Simulation summary

crystal & symmetry & system & functional & remark & result & experiment \\
\hline
monoclinic Ga$_{2}$LuScO$_{6}$ & Cm, monoclinic & - & WC & doubtful: it includes the strain energy of another functional's geometry & ΔH$_{f}$ -2.79 eV/atom & - \\
6H-CdI$_{2}$ & P-3m1, trigonal & sheet, number of layers: 2 & PBE+D3(BJ) & - & cleavage energy 0.22 J/m^2 & - \\
monoclinic HfSi$_{7}$C$_{8}$ & Pm, monoclinic & - & GFN1-xTB (tight binding) & - & calculated max. energy gap near E$_{F}$ 1.463 eV; calculated energy gap between occupied and unoccupied states 1.463 eV & - \\
cubic MoCo$_{3}$ & Pm-3m, cubic & - & PBE & doubtful: it includes the strain energy of another functional's geometry & ΔH$_{f}$ 0.00 eV/atom & MoCo3 (P63/mmc): formation enthalpy = -21.2 kJ/mol, or -0.05493 eV/atom (298 K, solid-electrolyte emf data) \\
3R-CaSi$_{2}$ & - & (11-20) surface plane, 7.6 Å thick film & PBEsol & - & WF 3.54 eV & - \\
tetragonal TiVO$_{4}$ & I-4m2, tetragonal & - & CHGNet 0.3.0 (machine-learned potential) & - & frequency of the lowest Γ-point optical mode (negative values denote imaginary frequencies) 71.34 cm⁻¹ & - \\
Ge3Si3N8 & Pm & Ga substituting for Ge (site 2 of 3), 1 in 6 & vdW-DF & doubtful: the moment doesn't fit the electron count, so bands are partly filled on this k-mesh & net spin magnetic moment per cell 0.750 μB; maximum site-projected spin moment 0.252 μB & - \\
monoclinic AlIn$_{3}$GaP$_{3}$As$_{2}$ & Pm, monoclinic & - & MACE-MPA-0 (machine-learned potential) & - & v$_{L}$ (polycrystal) 4.826 km s⁻¹; isotropic aggregate V$_{S}$ 2.524 km s⁻¹; elastic-constant Debye temperature T$_{D}$ 286.0 K & - \\